Simulation summary

crystal  symmetry  functional  volume per atom [A^3/atom]  experiment
cubic zirconium carbide  -  r2SCAN  13.1  volume 12.98 Å³/atom (298 K, diffraction)
Sb₂SSeTe  R3m  PBE+D3(BJ)  26.9  -
AlRe₃ intermetallic  Fm3̄m  PBE  14.6  -
HfWC2  P-6m2  LDA  11.1  -